DFT results

Ti3Al8 (C2/m) / LDA / D(E) averaged from about 0.4 eV below to about 0.4 eV above E_F: 0.551 states/eV per atom
VGe2Sb (R3m) / PBEsol / enthalpy of formation: 0.17 eV atom⁻¹
TiP2S6 (Fdd2), neutral vacancy on the Ti sublattice (V_Ti), 36-atom cell, from the pure elements / PBEsol / defect formation energy: 6.42 eV
ScZnAlO4 (R3m) / LDA / lowest zone-center optical phonon frequency (negative if imaginary): 109.4 cm^-1
Pb3HgSeTe3 (Amm2), (010) slab, 18.2 Å film / PBEsol / average distance from each atom to its closest neighbor: 2.867 angstrom / extent of the slab's atomic coordinates along the surface normal: 17.50 angstrom / minimum nearest-neighbour distance: 2.778 angstrom
Ta2W2CN3 (Cmm2) / LDA / unit-cell parameter a: 5.645 angstrom / unit cell dimension b: 5.797 angstrom / lattice constant c: 5.002 angstrom
γ-cuprous iodide (F-43m), (110) slab, 19.0 Å film / HSEsol / calculated band gap: 2.73 eV; vs experimental value: bulk CuI (F-43m): band gap 3.1 eV (approximate value)
InAlO3 (R32) / MACE-MPA-0+D3(BJ) (machine-learned potential) / bulk modulus: 194 GPa
Heusler Ni2MnSn (Fm-3m), (110) surface, 6.4 Å film / PBE / D(E) averaged from about 0.2 eV below to about 0.2 eV above E_F: 0.630 states/eV per atom / spin polarization around the Fermi energy: -11.82 % / largest single-site spin moment (m_max): 3.734 μ_B
MoO2Br2 (molybdenum dioxydibromide), Cl substituting for O (Cl_O) (site 2 of 2) in a sheet, 25% Cl / PBE / ionization potential (IP): 5.75 eV
tetragonal YOF (P4/nmm), (100) surface, 7.6 Å film / r2SCAN / surface formation energy: 1.12 J m⁻²
HgZnTe2 (R3m), (11-20) slab, 4.4 Å film / PBEsol / calculated minimum direct band gap: 1.770 eV
hcp metallic rhodium, (0001) slab, 6.5 Å film / LDA / D(E) averaged from about 0.2 eV below to about 0.2 eV above E_F: 2.080 states/eV per atom
Sn5S2Se3 (R-3m), (11-20) slab, 4.2 Å film / PBE / CBM depth below vacuum: 3.54 eV
CaF2-type cobalt disilicide, Ag substituting for Co (Ag_Co), 1 in 8 / PET-OMat-S (machine-learned potential) / energy of substitution: 2.72 eV
MgGeN2 (magnesium germanium nitride) (P3m1), (11-20) slab, 8.0 Å film / SCAN / calculated band gap: 1.03 eV; vs experimental value: MgGeN2 (Pna21): band gap 4.28 eV (film, optical transmittance)
LaB4C2 (P4/mmm), neutral vacancy on the B sublattice (V_B), 28-atom cell, from the pure elements / PET-OMat-S (machine-learned potential) / defect formation energy: -0.21 eV
rock-salt barium monosulfide (Fm-3m), neutral interstitial Cu atom (Cu_i), 32-atom cell, S-rich / PBEsol / defect formation energy: 1.83 eV
Cu3Au-type Ni3Mn, (111) slab, 8.1 Å film / PBEsol / average distance from each atom to its closest neighbor: 2.446 angstrom / extent of the slab's atomic coordinates along the surface normal: 6.201 angstrom / minimum nearest-neighbour distance: 2.440 angstrom
GaAlAsSb (P3m1) / r2SCAN / volume: 25.8 Å³ per atom
LaLuO3 (P3m1) / revPBE / calculated minimum direct band gap: 4.414 eV; vs experimental value: LaLuO3 (perovskite, Pnma): optical gap 5.6 eV
Sn3Ge3Si4 (Cm), neutral vacancy on the Sn sublattice (V_Sn) (next to 3 Ge and 1 Si), 30-atom cell / HSE06 (remark: doubtful: the moment doesn't fit the electron count, so bands are partly filled on this k-mesh) / calculated HOMO-LUMO energy gap ΔE_HL: 0.000 eV / cell spin magnetic moment: 0.999 μ_B / largest single-site spin moment (m_max): 0.067 μ_B
ScInO3 (R-3), (0001) slab, 19.2 Å film / PBEsol / average distance from each atom to its closest neighbor: 2.061 angstrom / extent of the slab's atomic coordinates along the surface normal: 16.95 angstrom / minimum nearest-neighbour distance: 1.979 angstrom
L12 YIn3 / PBEsol / volume: 23.6 Å³ per atom; vs experimental value: volume 24.33 Å³/atom (diffraction)